1. triclinic ordered WS₀.₅Se₁.₅ [P1̄]: rVV10 (remark: without LO-TO splitting) highest zone-center phonon 394 cm⁻¹
2. monoclinic AlGaIn₂Sb₃P [Cm]: PBEsol shear modulus (Hill average) 26.85 GPa, Young's modulus (Hill average) 68.71 GPa, highest zone-centre vibration of the computed cell 322.8 cm⁻¹, Poisson's ratio (Hill average) 0.279, Vickers hardness (empirical estimate) 4.054 GPa, longitudinal speed of sound in a polycrystal 4.136 km/s
3. tetragonal Rb₂Ca₂SbBi [P4mm]: r2SCAN static dielectric constant 10.9
4. triclinic BiBa₄As₃O₁₀ [P1]: HSE06 theoretical smallest direct gap 3.597 eV
5. tetragonal PdTaTiHf [P4mm]: MS2 theoretical band gap 0.00 eV
6. trigonal InNaGeF₆ [P312], lattice fixed to that of NaInSnF₆: HSE06 theoretical smallest direct gap 5.194 eV
7. rhombohedral AlIn₃Mg₂O₈ [R3̄m]: HSE06 theoretical smallest direct gap 3.785 eV
8. monoclinic Tl₂YLaS₄ [P2/m]: r²SCAN+SOC formation energy -1.71 eV per atom
9. In2GeTe [I-42d]: SG4 theoretical band gap 0.00 eV
10. tetragonal Au₃AgCs₆I₂ [I4mm]: SCAN (remark: doubtful: it includes the strain energy of another functional's geometry) formation energy -0.81 eV per atom
11. B11 AuTi [P4/nmm], +2.25% shear, axes [110] and [001]: PBEsol lowest optical phonon at the zone centre (negative if imaginary) 103.9 cm⁻¹
12. rhombohedral IrLa₆O₁₂ [R3̄], +1.6% uniaxial strain parallel to [0001]: MACE-MPA-0+D3(BJ) (machine-learned potential) lowest optical phonon at the zone centre (negative if imaginary) 84.66 cm⁻¹
13. tetragonal GaZnIr₂ [P4/mmm]: rev-vdW-DF2 volume 13.8 Å³ per atom
14. tetragonal GaPO₄ [I4̄]: HSE06 theoretical band gap 6.86 eV; vs measured: GaPO4 (P3121): band gap = 7.1 eV
15. AgCuSc2Se4 [I-42m], -0.75% uniaxial strain along [001]: r2SCAN (remark: without LO-TO splitting) highest zone-center phonon 274 cm⁻¹
16. trigonal RhIrBaO₆ [P312], +0.5% uniaxial strain parallel to [0001]: r2SCAN lowest optical phonon at the zone centre (negative if imaginary) 83.34 cm⁻¹